First-principles data

Formula & Symmetry & Case & Theory & Average volume per atom [Å³ per atom] & experimental value \\
\hline
strontium hexafluorotitanate (SrTiF$_{6}$) & No. 148 & - & DFT (r2SCAN) & 18.4 & - \\
Cs2PbCl2F4 & I4/mmm & - & r²SCAN+rVV10 & 23.3 & - \\
NaSbSe$_{2}$ & No. 166 & - & r²SCAN+rVV10 & 25.4 & - \\
silver antimony selenide (AgSbSe$_{2}$) & No. 227 & - & r²SCAN+rVV10 & 23.5 & - \\
Hf2Si2AsTe & P4/nmm & no spin & DFT (r2SCAN) & 19.1 & - \\
VMo$_{4}$B$_{14}$ & No. 166 & - & DFT-PBE & 8.4 & - \\
NiBe$_{9}$ & No. 160 & NM calculation & DFT (r2SCAN) & 8.2 & - \\
cubic K$_{2}$Sn$_{2}$O$_{3}$ & - & - & DFT-PBE & 22.1 & K2Sn2O3 (R-3m): volume 21.28 Å³/atom (diffraction) \\
cesium hexafluorogermanate (Cs$_{2}$GeF$_{6}$) & No. 136 & - & r²SCAN+rVV10 & 25.8 & Cs2GeF6 (Fm-3m): volume 20.18 Å³/atom (diffraction) \\
BaPd(CN)4 & P4/mmm & - & DFT (r2SCAN) & 21.5 & - \\
HfSeS & No. 166 & - & DFT (r2SCAN) & 25.6 & - \\
NaTl & Cmcm & - & DFT (r2SCAN) & 29.4 & NaTl (Fd-3m): volume 25.97 Å³/atom (diffraction) \\
NaLuOsH$_{6}$ & No. 216 & - & DFT (r2SCAN) & 9.2 & - \\
K$_{7}$Gd$_{4}$Cu$_{4}$Mo$_{8}$O$_{40}$ & No. 1 & - & DFT (r2SCAN) & 15.6 & - \\
BaPdAs2 & Cmcm & - & DFT (r2SCAN) & 23.6 & - \\
Bi$_{25}$O$_{24}$Cl$_{27}$ & No. 6 & - & r²SCAN+rVV10 & 19.6 & - \\